Simulation summary

CaTiF5 (C2/c)
functional: r2SCAN+rVV10
max. atomic spin moment ms: 0.753 Bohr magnetons

scheelite-type gadolinium orthovanadate(001) surface, 5.6 Å film
functional: DFT (PBEsol)
max. atomic spin moment ms: 6.843 Bohr magnetons

Sr2FeTaO6, (010)-oriented film, about 11 Å thick
functional: hybrid DFT (HSE06)
remark: not the ground state
max. atomic spin moment ms: 4.108 Bohr magnetons

AgCuF6 (R-3), Zn substituting for Cu, 1 in 4
functional: DFT (r2SCAN)
max. atomic spin moment ms: 1.048 Bohr magnetons

Y2VO5 (C2/c)
functional: PBEsol+U
max. atomic spin moment ms: 0.949 Bohr magnetons

Na2PuCl6 (C2/m)
functional: DFT (PBEsol)
max. atomic spin moment ms: 4.281 Bohr magnetons

orthorhombic copper metagermanate (Pmma), two-dimensional (2D) nanosheet, 2 layers
functional: SCAN+rVV10
remark: not the ground state
max. atomic spin moment ms: 0.699 Bohr magnetons

Cs2MnF2Cl4 (I4/mmm), (100) surface, 3.4 Å film
functional: r2SCAN+rVV10
max. atomic spin moment ms: 2.662 Bohr magnetons

CoTeMoO6 (P21212)
functional: LDA+U
remark: not the ground state
max. atomic spin moment ms: 2.630 Bohr magnetons
measured: ordered moment = 3.444 μB (single crystal, for Co, 5 K, single-crystal neutron diffraction)

Ba2V3O9 (P21)
functional: optB86b-vdW
max. atomic spin moment ms: 0.917 Bohr magnetons

BaFeO6I(11-20) surface (P312), 7.9 Å film
functional: hybrid DFT (HSE06)
remark: not the ground state
max. atomic spin moment ms: 3.020 Bohr magnetons

K2IrO4 (C2/m), neutral missing iridium atom, 28-atom cell
functional: hybrid DFT (HSE06)
remark: doubtful: differences from other cells or methods may come from unequal k-meshes, smearings or other settings
max. atomic spin moment ms: 0.950 Bohr magnetons